First-principles data

crystal & symmetry & case & experiment & method & remark & calculated band gap [eV] \\
\hline
TlAg3O2 & R-3m & at p = 7.5 GPa & - & DFT (LDA) & - & 0.00 \\
SnGe13 & Cm & under biaxial strain of -3% in the (010) plane, other dimensions fixed & - & PBE0 & doubtful: the step to a band edge, which was taken from another method's bands, may not hold here & 1.03 \\
WMo3S8 & Pmm2 & (010) in-plane biaxial strain of +2% & - & HSE06@PBE & - & 1.05 \\
rock-salt AgCl & Fm-3m & P21/m symmetry prior to optimization & band gap = 3.2 eV (rock-salt, 300 K, indirect) & DFT-PBEsol & - & 0.96 \\
TiSSe & P3m1 & on the lattice of ZrSSe & - & optB88-vdW & - & 0.31 \\
NbTa3Si4 & Pmm2 & on the lattice of ZrTa3Si4 & - & DFT-PBE & - & 0.00 \\
SnGeSe4 & Cmmm & - & - & DFT-r2SCAN & - & 0.00 \\
ZrTiO4 & Cmmm & shear strain of +4.5% between the [100] and [010] directions & unstrained ZrTiO4 (alloy, Pbcn): band gap = 3.65 eV (diffuse reflectance at room temperature) & B3LYP & - & 3.91 \\
LiKF2 & P4/mmm & - & - & DFT-PBEsol & - & 5.63 \\
Tl2Ga2SeTe3 & Fmm2 & - & - & HSE06@PBE & - & 0.91 \\
InAlO3 & P63/mmc & - & - & HSEsol & - & 3.92 \\
chalcopyrite CuInSe2 & - & - & band gap = 1.01 eV (tetragonal, direct) & DFT-HSE06 & - & 0.65 \\